[PET-OMat-S (machine-learned potential)] Cd₄SnSe₅ in R3̄m: single-crystal elastic constant C44 = 26.11 GPa, isotropic Poisson ratio (VRH) = 0.306, polycrystalline longitudinal elastic wave velocity v_l = 3.688 km/s, aggregate shear-wave velocity V_S = 1.949 km/s, θ_D from the mean sound velocity = 223.2 K
[MACE-MPA-0 (machine-learned potential)] Mg3Y3PtCoAl in P-6: single-crystal elastic constant C44 = 51.05 GPa, isotropic Poisson ratio (VRH) = 0.340, polycrystalline longitudinal elastic wave velocity v_l = 4.140 km/s, aggregate shear-wave velocity V_S = 2.040 km/s, θ_D from the mean sound velocity = 243.5 K
[PET-OMat-S (machine-learned potential)] WNi₃ in P6₃/mmc: single-crystal elastic constant C44 = 72.72 GPa, isotropic Poisson ratio (VRH) = 0.336, polycrystalline longitudinal elastic wave velocity v_l = 5.364 km/s, aggregate shear-wave velocity V_S = 2.664 km/s, θ_D from the mean sound velocity = 389.8 K
[SevenNet-0 (machine-learned potential)] Mg2HgBeTe4 in P3m1: single-crystal elastic constant C44 = 10.85 GPa, isotropic Poisson ratio (VRH) = 0.357, polycrystalline longitudinal elastic wave velocity v_l = 3.417 km/s, aggregate shear-wave velocity V_S = 1.611 km/s, θ_D from the mean sound velocity = 170.4 K
[MACE-MPA-0 (machine-learned potential)] USnS in P4/nmm: single-crystal elastic constant C44 = 48.13 GPa, isotropic Poisson ratio (VRH) = 0.203, polycrystalline longitudinal elastic wave velocity v_l = 3.867 km/s, aggregate shear-wave velocity V_S = 2.360 km/s, θ_D from the mean sound velocity = 273.9 K
[PET-MAD-S 1.6 (machine-learned potential)] K₅HBr₄ in R3̄m: single-crystal elastic constant C44 = 12.54 GPa, isotropic Poisson ratio (VRH) = 0.246, polycrystalline longitudinal elastic wave velocity v_l = 3.175 km/s, aggregate shear-wave velocity V_S = 1.842 km/s, θ_D from the mean sound velocity = 188.6 K
[DFT-PBEsol] L12 TiAl3 in Pm-3m: single-crystal elastic constant C44 = 83.27 GPa, isotropic Poisson ratio (VRH) = 0.228, polycrystalline longitudinal elastic wave velocity v_l = 7.805 km/s, aggregate shear-wave velocity V_S = 4.636 km/s, θ_D from the mean sound velocity = 614.3 K [lab value: TiAl3 (I4/mmm): Poisson's ratio = 0.196 (ultrasonic pulse echo), Debye temperature = 681 K (single crystal, 295 K, from elastic constants, ultrasonic velocities)]
[DFT-PBEsol] In₂BiAs in P4̄m2, fixed In₂BiSb cell: single-crystal elastic constant C44 = 20.44 GPa, isotropic Poisson ratio (VRH) = 0.235, polycrystalline longitudinal elastic wave velocity v_l = 2.877 km/s, aggregate shear-wave velocity V_S = 1.694 km/s, θ_D from the mean sound velocity = 168.8 K
[MACE-MPA-0 (machine-learned potential)] RbCs₅As₂ in P3m1: single-crystal elastic constant C44 = 3.18 GPa, isotropic Poisson ratio (VRH) = 0.373, polycrystalline longitudinal elastic wave velocity v_l = 1.843 km/s, aggregate shear-wave velocity V_S = 0.828 km/s, θ_D from the mean sound velocity = 76.17 K
[PET-MAD-S 1.6 (machine-learned potential)] Ba2OPo in P4/nmm: single-crystal elastic constant C44 = 21.01 GPa, isotropic Poisson ratio (VRH) = 0.248, polycrystalline longitudinal elastic wave velocity v_l = 3.362 km/s, aggregate shear-wave velocity V_S = 1.945 km/s, θ_D from the mean sound velocity = 201.0 K
[MACE-MPA-0 (machine-learned potential)] Co3Zn2 in P4/mmm: single-crystal elastic constant C44 = 104.2 GPa, isotropic Poisson ratio (VRH) = 0.326, polycrystalline longitudinal elastic wave velocity v_l = 5.181 km/s, aggregate shear-wave velocity V_S = 2.635 km/s, θ_D from the mean sound velocity = 384.2 K
[MACE-MPA-0 (machine-learned potential)] Ge3Sn8C in P3m1: single-crystal elastic constant C44 = 10.04 GPa, isotropic Poisson ratio (VRH) = 0.359, polycrystalline longitudinal elastic wave velocity v_l = 3.299 km/s, aggregate shear-wave velocity V_S = 1.545 km/s, θ_D from the mean sound velocity = 168.7 K